1. Ti3Al (space group P63/mmc): DFT (r2SCAN) volume 17 Å³/atom; vs measured: volume = 16.72 Å³/atom (300 K, diffraction)
2. CaCoOS (space group Cmc2$_{1}$, #36), +4.5% shear strain between [010] and [100]: PBEsol+U magnetic moment 0.0 μ_B/atom
3. Ag-Ni-Al compound Ag$_{2}$NiAl$_{3}$ (space group P4/mmm, #123): r2SCAN+rVV10 theoretical band gap 0.0 eV
4. ScBiO$_{4}$ (scandium bismuth oxide) (space group P2/c, #13): DFT (r2SCAN) mass density 6.971 g/cm3, nearest-neighbor distance averaged over all atoms 2.078 Å, unit-cell edge length a 4.904 Å, b lattice parameter 5.803 Å, unit cell dimension c 5.323 Å, β angle of the conventional unit cell 91.30 °
5. In$_{3}$AlPAs$_{3}$ (space group Pmm2, #25), at 2 GPa: DFT-LDA volume 25 Å³/atom
6. TiGeN2O (space group Cc): DFT (r2SCAN) mass density 3.555 g/cm3, nearest-neighbor distance averaged over all atoms 1.798 Å, unit-cell edge length a 9.782 Å, b lattice parameter 5.996 Å, unit cell dimension c 5.241 Å, β angle of the conventional unit cell 90.08 °
7. zincblende MnN: hybrid DFT (HSE06) theoretical band gap 0.4 eV
8. Al$_{2}$In$_{2}$PAsSb$_{2}$ (space group Fmm2, #42), -2% uniaxial strain along [100]: HSEsol lowest optical phonon frequency at Γ (imaginary shown as negative) 63.28 cm-1